DFT results

NiCo₂Si₆ (space group Immm) was studied in DFT (PBEsol), where its atomic volume equals 12.6 Å³/atom.

cubic perovskite AlLaO₃ (-1% equibiaxial strain in (001)) was studied in PET-MAD-S 1.6 (machine-learned potential), where its elastic strain energy equals 2.624 meV atom⁻¹ and its avg. in-plane stress (+ = tension) equals -4.003 GPa.

Within r2SCAN meta-GGA, AlScN₂ (space group R3̄m) (+1% uniaxial deformation along [112̄0]) is found to have a hole effective mass (harmonic mean over directions) of 0.487 mₑ, an elastic strain energy of 1.287 meV atom⁻¹ and an axial stress under uniaxial loading (tensile positive) of 4.043 GPa.

A sheet of SnSSe was studied in DFT (PBE), where its E_form equals -0.31 eV/atom.

In the lab, AgCd (Pm-3m) shows a band gap of 0 eV (metallic, no gap). Within SCAN, AgCd (space group Pm-3m) is found to have a calculated band gap of 0.00 eV.

Within DFT (PBE), SnZnCdO₄ (space group Pmma) (+0.8% equibiaxial strain in (001)) is found to have an elastic strain energy of 0.884 meV atom⁻¹ and an avg. in-plane stress (+ = tension) of 1.411 GPa.

AlGa₂In₂N₅ (space group C222₁) (+1% strain along [010], no Poisson relaxation) was studied in DFT (PBE), where its average nearest-neighbor distance equals 2.013 Å, its shortest N–X distance (X in the first shell) equals 1.927 Å and its maximum distance from N to its first-shell neighbors equals 2.169 Å.

Co₂CaO₄ (space group Cmcm) was studied in DFT (PBEsol), where its E_form equals -1.62 eV/atom.

WNbS₃Te (space group P3m1) was studied in PBE+D3(BJ), where its E_form equals -0.82 eV/atom.

Within r2SCAN meta-GGA, Ga₂O₃ (space group R3m) (in the unit cell of Al₂O₃) is found to have a lowest optical phonon frequency at Γ (imaginary shown as negative) of 144.7 cm⁻¹.

Within EAM (force field), Mo₂W₅ (space group C2/m) (-1.6% equibiaxial strain in (010)) is found to have an elastic strain energy of 14.11 meV atom⁻¹ and an avg. in-plane stress (+ = tension) of -9.165 GPa.

Within DFT (PBEsol), Hf2Sn2S7Se (space group Cm) is found to have an E_form of -0.94 eV/atom.

MoWV₂S₈ (space group P6̄m2) (-0.75% equibiaxial strain in (0001)) was studied in rev-vdW-DF2, where its atomic volume equals 17.3 Å³/atom.

In experiments on InP (F-43m), the volume is 25.03 Å³/atom (diffraction). InP was studied in GFN1-xTB (tight binding), where its atomic volume equals 26.7 Å³/atom.

Within MACE-MPA-0+D3(BJ) (machine-learned potential), Ti₂BaSrO₆ (space group Pmm2) is found to have an E_form of -3.35 eV/atom.

Cr₃WN₄ (space group P6̄m2) (-1.6% equibiaxial strain in (112̄0)) was studied in SevenNet-0 (machine-learned potential), where its elastic strain energy equals 6.312 meV atom⁻¹ and its avg. in-plane stress (+ = tension) equals -6.642 GPa.